Calculated properties

According to r²SCAN, Pt2RhIr [No. 156] has a near-Fermi-level density of states (DOS, window half-width ≈ 0.2 eV) of 1.401 states/eV per atom, an average band velocity magnitude at E_F of 3.545 10⁵ m/s, a modulus of rigidity (Hill average) of 96.62 GPa, an E_VRH of 261.0 GPa, an elastic constant C11 of 480.1 GPa and an elastic constant C12 of 211.2 GPa.
At the GGA-PBEsol level, TaHfC2 [P4/mmm] shows a near-Fermi-level density of states (DOS, window half-width ≈ 0.2 eV) of 0.267 states/eV per atom, an average band velocity magnitude at E_F of 7.985 10⁵ m/s, a modulus of rigidity (Hill average) of 215.3 GPa, an E_VRH of 520.2 GPa, an elastic constant C11 of 566.2 GPa and an elastic constant C12 of 197.8 GPa. Measurements on TaHfC2 (alloy, Fm-3m) find a Young's modulus of 523.8 GPa.
At the GGA-PBEsol level, WMoIrPt [Pmm2] shows a near-Fermi-level density of states (DOS, window half-width ≈ 0.2 eV) of 0.505 states/eV per atom, an average band velocity magnitude at E_F of 5.303 10⁵ m/s, a modulus of rigidity (Hill average) of 192.2 GPa, an E_VRH of 484.1 GPa, a direction-averaged Drude plasma frequency of 5.449 eV and a ρ_0λ averaged over transport directions of 9.946 10⁻¹⁶ Ω m².
According to LDA, AlNiRhTi [No. 99] has a near-Fermi-level density of states (DOS, window half-width ≈ 0.2 eV) of 0.859 states/eV per atom and an average band velocity magnitude at E_F of 3.012 10⁵ m/s.
According to GGA-PBE, nickel antimonide [No. 194] (in the unit cell of NiAs) has a near-Fermi-level density of states (DOS, window half-width ≈ 0.2 eV) of 0.318 states/eV per atom and a largest local magnetic moment (spin contribution) of 0.000 μ_B.
At the r²SCAN level, AgPdAuIn [No. 156] shows a near-Fermi-level density of states (DOS, window half-width ≈ 0.2 eV) of 0.285 states/eV per atom, an average band velocity magnitude at E_F of 9.153 10⁵ m/s, a direction-averaged Drude plasma frequency of 6.243 eV, a ħω_p,ab of 6.330 eV, an intraband plasma energy for polarisation parallel to the c axis of 6.065 eV and a ρ_0λ averaged over transport directions of 13.42 10⁻¹⁶ Ω m².
At the WC level, nickel monoboride [No. 63] ((100)-plane biaxial strain: -2.4%) shows a near-Fermi-level density of states (DOS, window half-width ≈ 0.2 eV) of 0.297 states/eV per atom and an average band velocity magnitude at E_F of 4.338 10⁵ m/s.
At the PW91 level, Ru2Cu [P-3m1] (on the lattice of Ru2Ir) shows a near-Fermi-level density of states (DOS, window half-width ≈ 0.2 eV) of 1.220 states/eV per atom and an average band velocity magnitude at E_F of 3.759 10⁵ m/s.
At the LDA level, AlCoRhTi [No. 99] shows a near-Fermi-level density of states (DOS, window half-width ≈ 0.2 eV) of 0.632 states/eV per atom and an average band velocity magnitude at E_F of 2.703 10⁵ m/s.
At the LDA level, Li2RhAl [F-43m] shows a near-Fermi-level density of states (DOS, window half-width ≈ 0.2 eV) of 0.322 states/eV per atom and an average band velocity magnitude at E_F of 7.940 10⁵ m/s.
According to GGA-PBE, AlCuAgTa [No. 99] has a near-Fermi-level density of states (DOS, window half-width ≈ 0.2 eV) of 0.308 states/eV per atom and an average band velocity magnitude at E_F of 6.184 10⁵ m/s.
At the GGA-PBEsol level, D022-Ga3Ti [No. 139] (in the unit cell of TiAl3) shows a near-Fermi-level density of states (DOS, window half-width ≈ 0.2 eV) of 0.405 states/eV per atom and an average band velocity magnitude at E_F of 4.999 10⁵ m/s.
At the SCAN level, hcp yttrium [No. 194] (pressure: 1 GPa) shows a near-Fermi-level density of states (DOS, window half-width ≈ 0.2 eV) of 1.851 states/eV per atom and an average band velocity magnitude at E_F of 2.791 10⁵ m/s.
At the GGA-PBE level, AlB2-type VB2 [P6/mmm] shows a near-Fermi-level density of states (DOS, window half-width ≈ 0.2 eV) of 0.412 states/eV per atom, an average band velocity magnitude at E_F of 4.864 10⁵ m/s, a modulus of rigidity (Hill average) of 242.0 GPa, an E_VRH of 565.6 GPa, an elastic constant C11 of 682.5 GPa and an elastic constant C12 of 120.6 GPa. In experiments on it, the Young's modulus is 510 GPa.
At the revPBE level, dinickel silicide [No. 139] shows a near-Fermi-level density of states (DOS, window half-width ≈ 0.2 eV) of 0.404 states/eV per atom and an average band velocity magnitude at E_F of 6.514 10⁵ m/s.
According to GGA-PBEsol, MoP [P-6m2] (+3% biaxial strain in the (10-10) plane) has a near-Fermi-level density of states (DOS, window half-width ≈ 0.2 eV) of 0.399 states/eV per atom, an average band velocity magnitude at E_F of 6.119 10⁵ m/s, a direction-averaged Drude plasma frequency of 5.417 eV, a ρ_0λ averaged over transport directions of 11.17 10⁻¹⁶ Ω m², an E(ε) − E(0) of 36.23 meV atom⁻¹ and a mean in-plane stress σ_∥ (positive = tensile) of 13.15 GPa.